FeNi₃Si₈ (space group Cmmm) | r2SCAN | cell volume per atom 12.8 Å^3/atom
HS (space group F4̄3m) | r²SCAN+rVV10 | N(E) within ~0.2 eV of E_F 0.492 states/eV per atom | mean magnitude of the group velocity on the Fermi surface 6.873 10⁵ m/s | total energy with respect to the P41212 structure 988.7 meV/atom
Ag₂CuAl (space group P3m1), under uniaxial strain of +1.6% in the [112̄0] direction | SCAN (remark: doubtful) | mean magnitude of the group velocity on the Fermi surface 9.542 10⁵ m/s
Ga5AlAs6 (space group P3m1) | HSE06@PBE | computed smallest direct gap 1.024 eV
RhPt (space group R3̄m), biaxially strained by -4.5% in the (101̄0) plane, cell otherwise fixed | PBEsol | mean distance to the closest neighbouring atom 2.602 Å | shortest center-to-vertex distance in the Pt coordination polyhedron 2.602 Å | maximum distance from Pt to its first-shell neighbors 2.695 Å
VSeTe, sheet | PBE | CBM depth below vacuum 5.04 eV
Li4ZrCO6 (space group C2) | r²SCAN+rVV10 | E_f -2.37 eV/atom
Na₂GeO₃ (space group Cmc2₁) | AM05 | hole effective mass (harmonic mean over directions) 3.472 m_e
Mo | r2SCAN | cell volume per atom 15.7 Å^3/atom; vs experimental value: volume 15.58 Å³/atom (diffraction)
A15 Mo3Pt (space group Pm-3n) | PBEsol | cell volume per atom 15.2 Å^3/atom; vs experimental value: volume 15.50 Å³/atom (diffraction)
L12 MnNi3 (space group Pm-3m) | LDA | magnetization M 1.04 μB/atom; vs experimental value: saturation moment per atom 1.015 μB (ordered, annealed 3 weeks at 470 C, extrapolated to infinite field and 0 K, specific magnetization)
Ga₂AlInN₂As₂ (space group P3m1) | PBE | cell volume per atom 18.4 Å^3/atom
cubic Laves phase LaNi₂, +1.5% (111) biaxial strain | PBE (remark: without LO-TO splitting) | highest-frequency Γ mode without LO–TO splitting 205 cm-1
Na2InPb (space group F-43m) | PBEsol | N(E) within ~0.2 eV of E_F 0.620 states/eV per atom | mean magnitude of the group velocity on the Fermi surface 6.501 10⁵ m/s | second-order elastic constant C11 25.09 GPa | second-order elastic constant C12 27.52 GPa | second-order elastic constant C44 9.13 GPa
LiBiV₂O₇ (space group C2) | MACE-MPA-0 (machine-learned potential) | bulk elastic modulus 37 GPa
rock-salt ZrN (space group Fm3̄m) | r2SCAN | bulk elastic modulus 265 GPa; vs experimental value: bulk modulus 248 GPa
PbGe (space group F4̄3m) | rev-vdW-DF2 | N(E) within ~0.2 eV of E_F 0.186 states/eV per atom | mean magnitude of the group velocity on the Fermi surface 7.984 10⁵ m/s
CrBr₃, nanosheet, strained +0.5% along both in-plane axes | optB86b-vdW | magnetization M 0.75 μB/atom
Mg₅Hg₃S₄Se₄ (space group R3m) | PBE | E_f -0.88 eV/atom
ScInAl₂As₄ (space group P4/mmm) | PBE | computed band-gap energy 0.00 eV
SnSi₄C₂Ge₃ (space group Cm) | GFN1-xTB (tight binding) | N(E) within ~0.2 eV of E_F 0.163 states/eV per atom
Li₁₂Mn₄SO₁₁ (space group Amm2), +2% (010) biaxial strain | PBEsol (remark: not the ground state) | cell volume per atom 10.8 Å^3/atom
CdHgZn₃Te₅ (space group Cm), under uniaxial strain of +3% in the [001] direction | PBEsol | cell volume per atom 30.6 Å^3/atom
KLaZrTiO6 (space group P2/m), at 1.5 GPa | PBE | maximum distance from Zr to its first-shell neighbors 2.115 Å | ΔV/V_0 -0.919 %
MnFePt₆ (space group P4/mmm), +1% (100) biaxial strain | PBEsol | highest spin magnetic moment among all atomic sites 3.744 Bohr magnetons
Ho2Ni3Si5 (space group Ibam) | PBE | cell parameter a 9.572 Å | cell parameter along the b axis 11.10 Å | unit cell dimension c 5.624 Å; vs experimental value: a = 9.525, b = 11.059, c = 5.603 Å (polycrystal, 10 K, neutron powder diffraction just above the Néel point, on the paper's own axes)
Ba₃ScVO₆ (space group C2/c) | PBE+U | cell volume per atom 15.9 Å^3/atom
Cd₃TeO₆ (space group P2₁/c), -3% (010) biaxial strain | PBEsol | cell parameter a 5.351 Å | cell parameter along the b axis 5.829 Å | unit cell dimension c 9.478 Å | theoretical density 7.629 g/cm3 | mean distance to the closest neighbouring atom 2.027 Å | shortest center-to-vertex distance in the O coordination polyhedron 1.924 Å; vs experimental value: Cd3TeO6 (P21/c): a = 5.499, b = 5.639 Å (X-ray diffraction, on the paper's own axes)
wurtzite CdS, under uniaxial strain of +1% in the [112̄0] direction | PBEsol | cell volume per atom 24.9 Å^3/atom; vs experimental value: unstrained CdS (P63mc): volume 25.12 Å³/atom (diffraction)
TiNiSi₂ (space group P4/mmm) | PBEsol | N(E) within ~0.2 eV of E_F 0.477 states/eV per atom | mean magnitude of the group velocity on the Fermi surface 4.077 10⁵ m/s
Hf₅CuSn₃ (space group P6₃/mcm), +1% (0001) biaxial strain | PBE | N(E) within ~0.4 eV of E_F 0.701 states/eV per atom
tetragonal SrSnO3 (space group I4/mcm) | PBE | conduction-band effective mass 0.29 m_e